Computed values

According to SevenNet-0 (machine-learned potential), the (10-10) surface of hR24-WB3 (R-3m) (4.5 Å film) has a surface energy γ of 2.97 J/m2.
According to PBEsol+SOC, the (101) face of tetragonal triuranium silicide (d$_{slab}$ = 9.7 Å) has a calculated VBM–CBM gap of 0.00 eV. In the lab, bulk U3Si (I4/mcm) shows a band gap of 0 eV (metallic, no gap).
According to r2SCAN+D3(BJ)-ATM, Ge$_8$Ru$_2$AsP$_7$ (P1) (intermediate defect pair) (remark: doubtful: it includes the strain energy of another functional's geometry) has an energy of the pair relative to the two isolated defects of 0.030 eV.
At the optPBE-vdW level, Zr2TaTiO8 (C222) shows a DOS within ~0.4 eV of E$_F$ of 0.318 states/eV per atom, a near-E$_F$ spin polarization of 64.42 % and a maximum spin magnetic moment on a single atom of 0.747 μB.
At the r²SCAN level, the (10$\bar{1}$0) face of CaSb (P6$_3$/mmc) (d$_{slab}$ = 4.1 Å) shows a workfunction of 2.95 eV.
At the r²SCAN level, tin at the arsenic position (Sn$_{As}$) in CuGa$_2$AsSe$_2$ (I$\bar{4}$m2) (1 out of 9) shows a ΔE$_{sub}$ of 1.72 eV.
According to HSE, TiNbZn$_6$ (P4/mmm) has a calculated VBM–CBM gap of 0.00 eV.
At the BEEF-vdW level, MnRuIn$_2$Sn$_2$ (P42$_1$2) shows a DOS within ~0.4 eV of E$_F$ of 0.586 states/eV per atom, a near-E$_F$ spin polarization of -16.22 % and a maximum spin magnetic moment on a single atom of 2.888 μB.
According to r²SCAN, the (100) face of NbMn$_4$P$_2$ (P4$_2$/mnm) (d$_{slab}$ = 10.0 Å) (remark: doubtful) has a surface energy γ of 0.55 J/m2.
At the r²SCAN level, lead at the germanium position (Pb$_{Ge}$) in spinel nickel germanate (1 out of 4) shows a net spin magnetisation per cell of 16 μB and a maximum spin magnetic moment on a single atom of 1.663 μB.
At the HSE12 level, Ti$_6$CoNi$_2$Pd$_3$ (Cmmm) shows a volume per atom of 14.1 Å3/atom.
According to HSE, a neutral nitrogen vacancy (V$_{N}$) in CaPtN (P4$_2$/mmc) (24-atom supercell, referenced to the pure elements) (remark: doubtful: it includes the strain energy of another functional's geometry) has an energy of formation of 0.94 eV.
At the r2SCANh level, lithium at the silver position (Li$_{Ag}$) in delafossite silver indium oxide (1 out of 7) shows a calculated widest band gap in the vicinity of the Fermi level of 1.708 eV and a calculated highest occupied to lowest unoccupied eigenvalue gap of 1.708 eV. Experiment gives undoped AgInO2 (3-layer polytype, R-3m) a band gap of 2.1 eV (powder, diffuse reflectance).
At the HSE level, neutral hydrogen in an interstitial position (H$_{i}$) in PbAl$_2$TiO$_6$ (C2/c) (supercell size: 40 atoms) shows a maximum displacement of a host atom from its unrelaxed position of 0.751 Å.
At the sX-LDA level, the (11$\bar{2}$0) face of CsHSe (R3m) (d$_{slab}$ = 11.2 Å) shows a calculated VBM–CBM gap of 3.20 eV.
At the r2SCAN+rVV10 level, a two-dimensional (2D) nanosheet of Cr$_2$Se$_2$ClI (Pmm2) (2 layers thick) shows a net magnetic moment μ of 1.00 Bohr magnetons per atom.